Simulation summary

We ran r2SCAN+D3(BJ) on CuAu-ordered AlGaN2 (+2% equibiaxial strain in (001)) and found that its V/N is 11.0 Å³/atom.
We ran PET-OMat-S (machine-learned potential) on Hf1 Ni4 Sc1 (F-43m) and found that its V/N is 13.7 Å³/atom.
When B1 In1 P2 (P-4m2) (+3% equibiaxial strain in (001)) is calculated with PET-OMAD-S (machine-learned potential), the V/N is 18.1 Å³/atom.
In experiments on Al1 Cu1 (C2/m), the volume is 14.03 Å³/atom (diffraction). When Al1 Cu1 (Pm-3m) is calculated with EAM (force field), the V/N is 14.0 Å³/atom.
When Ge3 Hf3 N8 (Imm2) is calculated with r2SCAN+D3(BJ)-ATM, the V/N is 11.9 Å³/atom.
When In2 N4 Sc1 Y1 (P3m1) is calculated with r2SCAN, the V/N is 15.8 Å³/atom.
We ran CHGNet 0.3.0 (machine-learned potential) on Ge3 O8 Si1 (C2) (+2% uniaxial strain parallel to [100]) and found that its V/N is 15.3 Å³/atom.
We ran r2SCAN on Ga1 In5 Sb6 (C2/m) and found that its V/N is 27.5 Å³/atom.
We ran LDA on Au1 Mn2 Pd1 (Fm-3m) (remark: not the ground state) and found that its V/N is 14.6 Å³/atom.
When CuSnO2 (P4mm) (-3% uniaxial strain along [100]) is calculated with PBE+D3(BJ), the V/N is 15.0 Å³/atom.
When Fe1 Ni1 Pt2 (P4/mmm) is calculated with PBE, the V/N is 13.7 Å³/atom.
We ran SevenNet-0 (machine-learned potential) on Ge1 Si3 (P3m1) (+2% equibiaxial strain in (10-10)) and found that its V/N is 21.8 Å³/atom.
We ran PET-MAD-S 1.6 (machine-learned potential) on anti-CdI2-type dititanium oxide (+1% equibiaxial strain in (0001)) and found that its V/N is 12.3 Å³/atom.
We ran PBE+D3(BJ) on Bi3 Sb1 Te6 (R3m) and found that its V/N is 33.1 Å³/atom.
We ran CHGNet 0.3.0 (machine-learned potential) on O6 Si2 Ti1 (C222) (-2% equibiaxial strain in (001)) and found that its V/N is 15.8 Å³/atom.
When Ca2 Nb1 Se6 Ti1 (P-3m1) is calculated with LDA, the V/N is 22.8 Å³/atom.